HfZrSe2Te2, sheet, +2% uniaxial strain along a shortest lattice vector by r2SCAN -> near-Fermi-level density of states (DOS, window half-width ≈ 0.2 eV) 0.084 states/eV per atom
Sr2HfPbO6 (I4/m), on the lattice of Sr2HfRuO6 by HSE06 -> calculated band-gap energy 4.70 eV
LaMnO3 (Pm-3m) by PBE -> near-Fermi-level density of states (DOS, window half-width ≈ 0.2 eV) 0.236 states/eV per atom, spin polarization P close to the Fermi level -25.21 %, maximum site-projected spin moment 3.312 μ_B [measured: LaMnO3 (Pnma): ordered moment = 3.7 μB (for Mn)]
MgZn2O3 (P3m1) by mBJ -> calculated direct gap Eg,dir 2.925 eV [measured: MgZn2O3 (alloy, P63mc): band gap = 3.99 eV (film, optical transmission)]
BPO4 (P3121), at 15 GPa by PBEsol -> calculated band-gap energy 7.73 eV
rock-salt BaSe (Fm-3m), at 1 GPa by HSE06@PBE -> calculated direct gap Eg,dir 2.881 eV [measured: BaSe (NaCl structure, Fm-3m) at ambient pressure: smallest direct gap = 3.66 eV (2 K, at X)]
Ga4Al2P3As3 (Cm), +1% uniaxial strain along [010] by PBE -> harmonic mean of the directional hole effective masses 0.207 m_0, strain energy 0.745 meV per atom, axial stress under uniaxial loading (tensile positive) 1.142 GPa
Sc7GaN8 (R-3m) by PET-OMat-S (machine-learned potential) (remark: without LO-TO splitting) -> maximum zone-center phonon frequency (no LO-TO splitting) 644 cm-1
NbW (R-3m) by PBE (remark: doubtful: it includes the strain energy of another functional's geometry) -> relative total energy (Cmmm phase taken as zero) 459.5 meV per atom
ordered Hf0.25Ti0.75 (P4/mmm) by PET-OMAD-S (machine-learned potential) -> wavenumber of the lowest-lying optical phonon at the Brillouin zone centre (negative if imaginary) 101.3 cm-1
Mo6InS8 (R-3), -1.5% biaxial strain in the (0001) plane by PBEsol (remark: doubtful) -> near-Fermi-level density of states (DOS, window half-width ≈ 0.4 eV) 0.532 states/eV per atom
trigonal Se (P3_221), -1.2% biaxial strain in the (0001) plane by PBE+D3(BJ) -> strain perpendicular to the (0001) plane 0.666 %